First-principles data

Compound, Symmetry, Case, Theory, Remark, Result, measured
Pt₃Zn, "P6̄m2, #187", -, DFT (r2SCAN), -, bulk resistivity at room temperature 9.6 uOhm cm, -
titania(B), -, -0.5% [010] uniaxial strain, DFT-PBEsol, without LO-TO splitting, top zone-centre optical mode 837 cm⁻¹, "TiO2 (C2/m): highest zone-centre phonon = 857 cm⁻¹ (nanostructure, Raman spectroscopy)"
HfTe, P4/nmm, -, rVV10, -, D(E) averaged from about 0.4 eV below to about 0.4 eV above EF 0.718 states/eV per atom, -
scheelite zirconium orthogermanate, -, -, rigid-ion Morse (force field), -, mean atomic volume 10.5 Å³/atom, volume = 10.41 Å³/atom (diffraction)
Na₂ClI, "I4̄2d, #122", -, r²SCAN+D3(BJ), -, computed band gap 4.28 eV, -
PbSc₂SnO₆, "R3, #146", -, MACE-MPA-0+D3(BJ) (machine-learned potential), -, C44 53.76 GPa; Poisson's ratio (Hill) 0.327; longitudinal sound speed in the polycrystalline material 5.880 km s⁻¹; polycrystalline shear wave velocity 2.984 km s⁻¹; θD^el 421.3 K, -
HfCo₃, "Pm3̄m, #221", -, PET-OMat-S (machine-learned potential), -, minimum optical phonon frequency ω_min at the Γ point (imaginary modes negative) 114.2 cm⁻¹, -
delafossite silver indium oxide, "R3̄m, #166", -2.4% [11̄00] uniaxial strain, DFT (LDA), -, mean atomic volume 14.2 Å³/atom, unstrained AgInO2 (R-3m): volume = 14.63 Å³/atom (diffraction)
ZnRhF₆, "R3̄, #148", +2.4% isotropic strain within the (0001) plane, HISS, -, mean atomic volume 13.4 Å³/atom, -
β-trisilicon tetranitride, -, -0.75% [112̄0] uniaxial strain, MS1, -, computed band gap 4.96 eV, unstrained Si3N4 (amorphous): band gap = 5.0 eV (approximate value)
Zn₂SSe, "P6₃mc, #186", -, evGW@r²SCAN, -, computed band gap 3.25 eV, -
CaAuLi, "Imm2, #44", -, DFT-PBEsol, -, bulk elastic modulus 43 GPa, -
AgPdIn₂Bi₂, "F222, #22", -, DFT-PBEsol, -, D(E) averaged from about 0.2 eV below to about 0.2 eV above EF 0.415 states/eV per atom, -
TaWMo₂N₄, "P3̄m1, #164", -, r²SCAN-L, -, computed band gap 0.00 eV, -
Pb₅ZnS₃Se₃, "R3, #146", -, DFT-PBEsol, -, computed direct band gap 1.207 eV, -
IrPdO₄, "Cmmm, #65", -, BLYP, -, net spin moment 0.04 μ_B/atom, -
W₄AlC₂As, "P6̄m2, #187", -, DFT-PBEsol, -, D(E) averaged from about 0.2 eV below to about 0.2 eV above EF 0.596 states/eV per atom, -
TaNiSi, F-43m, at 15 GPa, DFT-PBEsol, -, minimum optical phonon frequency ω_min at the Γ point (imaginary modes negative) 269.9 cm⁻¹; EPC constant λ 1.070; electronic mean free path ℓ at 300 K 1.875 nm, -
Ni₂AuCd, "P4/mmm, #123", -0.5% [100] uniaxial strain, DFT (LDA), -, mean atomic volume 13.6 Å³/atom, -
K₃O₄F, "I4/mmm, #139", -, HSEsol, -, mean atomic volume 16.6 Å³/atom, -
Mo₂Al, "Cmcm, #63", -, PET-OMat-S (machine-learned potential), without LO-TO splitting, top zone-centre optical mode 337 cm⁻¹, -
Cu₃Al₅, "Pmm2, #25", -, DFT-PBEsol, -, a 3.764 Å; b-axis lattice constant 5.565 Å; c 5.328 Å; volumetric mass density 4.844 g/cc; nearest-neighbor distance averaged over all atoms 2.592 Å, -
Pt₂B₃, "P6₃/mmc, #194", -, DFT (LDA), -, computed band gap 0.00 eV, -
Mg₂BN₂Br, "C2/c, #15", -, hybrid DFT (HSE06), without LO-TO splitting, top zone-centre optical mode 1763 cm⁻¹, -
TiMoRu₃Ni₃, "P4mm, #99", -, PET-OMat-S (machine-learned potential), -, C44 141.5 GPa; Poisson's ratio (Hill) 0.298; longitudinal sound speed in the polycrystalline material 6.099 km s⁻¹; polycrystalline shear wave velocity 3.271 km s⁻¹; θD^el 461.3 K, -
Ge₁₁Sn₅, "P3m1, #156", -, DFT (r2SCAN), -, mean atomic volume 26.6 Å³/atom, -
BiSbSiO₅, "Cm, #8", -, MACE-MPA-0+D3(BJ) (machine-learned potential), -, mean atomic volume 13.9 Å³/atom, -
Co₂PdPt₅, "I4/mmm, #139", +2.4% [001] uniaxial strain, WC, -, net spin moment 0.75 μ_B/atom, -
Ge5Si2C, P3m1, -, GFN1-xTB (tight binding), -, minimum optical phonon frequency ω_min at the Γ point (imaginary modes negative) 47.07 cm⁻¹, -
Zr3Ag2AuAl3, P-62m, -, hybrid DFT (HSE06), -, computed band gap 0.00 eV, -
ZrW₂Mo₂C₅, "P3m1, #156", -, DFT-PBEsol, -, bulk resistivity at room temperature 24.6 uOhm cm, -
SrSnSe2, Cm, -, MN15-L, -, hole effective mass mh* harmonically averaged over directions 0.154 m₀, -